formula	symmetry	case	method	remark	result	experiment
In₂BP₃O₁₂	P6₃/m, #176	-	DFT-PBEsol	-	calculated bandgap 4.07 eV	-
magnetoplumbite (lead hexaferrite)	-	-	revPBE	-	net magnetic moment μ 0.62 μB/atom	saturation moment per atom = 0.581 μB (M-type hexaferrite)
La₄Cu₆MnS₁₀	P1̄, #2	-	rVV10	-	heat of formation -1.24 eV atom⁻¹	-
CsYZnSe₃	Cmcm, #63	geometry: r2SCAN-rVV10	HSE06 with spin-orbit coupling	-	calculated bandgap 2.95 eV	optical gap = 2.41 eV (orthorhombic, (010) face)
Co₂VGa	Fm3̄m, #225	-	DFT-r2SCAN	-	average volume per atom 11.7 A^3/atom	volume = 12.08 Å³/atom (diffraction)
BaMn₂P₂	I4/mmm, #139	-	PBE0	-	calculated direct gap Eg^dir 2.02 eV	-
orthorhombic aluminium tungstate	-	-	DFT-r2SCAN	the highest polar mode's	zone-center TO phonon frequency 1057 cm⁻¹	-
Ba2ZnWO6	Fm-3m	-	vdW-DF-cx	-	a 8.097 Å	a = 8.118 Å (diffraction)
LiNiPO₄ (lithium nickel phosphate)	Pnma, #62	-	DFT (LDA)	-	calculated direct gap Eg^dir 1.05 eV	optical gap = 5.1 eV (powder, main absorption edge in diffuse reflectance)
dolomite (calcium magnesium dicarbonate)	-	-	MS2	-	a 4.808 Å; unit cell dimension c 15.984 Å	a = 4.8, c = 16 Å (dolomite)
rock salt yttrium monoantimonide	-	-	revPBE+D3	-	G_iso 39.1 GPa; polycrystalline elastic modulus E 98.1 GPa; effective isotropic Poisson ratio 0.254; elastic tensor component C11 175 GPa; elastic tensor component C12 12.2 GPa; elastic tensor component C13 12.2 GPa	-
Nb₂AlC MAX phase	P6₃/mmc, #194	-	rev-vdW-DF2	-	heat of formation -0.57 eV atom⁻¹	-
EuMnO₃ (europium manganite)	Pnma, #62	-	PBE+D3	-	average volume per atom 11.1 A^3/atom	volume = 11.67 Å³/atom (diffraction)
rhodochrosite (manganese(II) carbonate)	R3̄c, #167	-	HSEsol	-	a 4.738 Å; unit cell dimension c 15.453 Å	a = 4.777, c = 15.66 Å (rhodochrosite, synthetic)
hcp yttrium	P6₃/mmc, #194	-	DFT-PBE	-	Y spin moment 0.00 μ_B	-
NaH	Fm-3m	-	revTPSS	-	a 4.801 Å	a = 4.89 Å (rock salt)
AgGaTe2	I-42d	-	BEEF-vdW	-	average volume per atom 32.7 A^3/atom	volume = 29.51 Å³/atom (diffraction)
titanium tin carbide MAX phase	-	-	BLYP	-	compression modulus 118 GPa	bulk modulus = 152 GPa (211 MAX phase, hexagonal, powder, 300 K, high-pressure synchrotron XRD in DAC)
NaSb	P2₁/c, #14	geometry: r2SCAN-rVV10	G0W0 from r²SCAN, plus r²SCAN's shift by spin-orbit coupling	-	calculated direct gap Eg^dir 1.29 eV	band gap = 0.82 eV
CaGa₂O₄ (monocalcium gallate)	Pna2₁, #33	-	DFT-r2SCAN	-	energy of cohesion 5.19 eV atom⁻¹	-
Na₃Sn₂ClF₆	R3̄c, #167	-	r²SCAN0	-	heat of formation -2.60 eV atom⁻¹	-
rock salt europium monosulfide	-	-	vdW-DF-cx	-	longitudinal sound speed cl 4.29 km/s; transverse sound velocity 2.60 km/s; TD 290 K	Debye temperature = 262 K (cubic)
Ba₆BiB₃S₁₂	P2₁/c, #14	-	DFT-r2SCAN	-	calculated bandgap 2.92 eV	-
zircon-type ZrSiO₄	-	-	SCAN	-	elastic tensor component C33 484 GPa; elastic tensor component C44 105 GPa; elastic tensor component C66 44.9 GPa	C33 = 490 GPa (zircon, single crystal, set iii of three), C44 = 113.5 GPa (zircon, 293 K, resonant ultrasound spectroscopy), C66 = 48.3 GPa (zircon, single crystal, 298 K, nonmetamict)
RhSb₃ (rhodium triantimonide)	Im3̄, #204	-	vdW-DF2	-	G_iso 41.2 GPa; polycrystalline elastic modulus E 102 GPa; effective isotropic Poisson ratio 0.234; elastic tensor component C11 129 GPa; elastic tensor component C12 31.4 GPa; elastic tensor component C13 31.4 GPa	-
SrMg₃SiN₄	I4₁/a, #88	-	DFT-PBE	-	average volume per atom 12.8 A^3/atom	volume = 12.40 Å³/atom (293 K, diffraction)
MnGeP₂ (manganese germanium phosphide)	I4̄2d, #122	-	revPBE+D3	D3 may have made this false	a 5.445 Å; unit cell dimension c 10.257 Å	-
Ba₃V₂O₈ (barium orthovanadate)	R3̄m, #166	-	vdW-DF3-opt2	-	average volume per atom 15.7 A^3/atom	volume = 15.88 Å³/atom (diffraction)
Co₂Al₅	P6₃/mmc, #194	-	r²SCAN+rVV10	-	a 7.600 Å; unit cell dimension c 7.508 Å	a = 7.68, c = 7.61 Å (D8_11 type)
Tl₂Hg₃S₄	C2/c, #15	-	r²SCAN0	-	average volume per atom 26.9 A^3/atom	volume = 25.07 Å³/atom (293 K, diffraction)
rutile ZnF2	P42/mnm	-	DFT-HSE06	-	heat of formation -2.50 eV atom⁻¹	formation enthalpy = -736.4 kJ/mol (298 K)
antifluorite dimagnesium germanide	Fm3̄m, #225	-	revPBE	-	compression modulus 48 GPa	bulk modulus = 54.6 GPa (Voigt average from measured stiffnesses)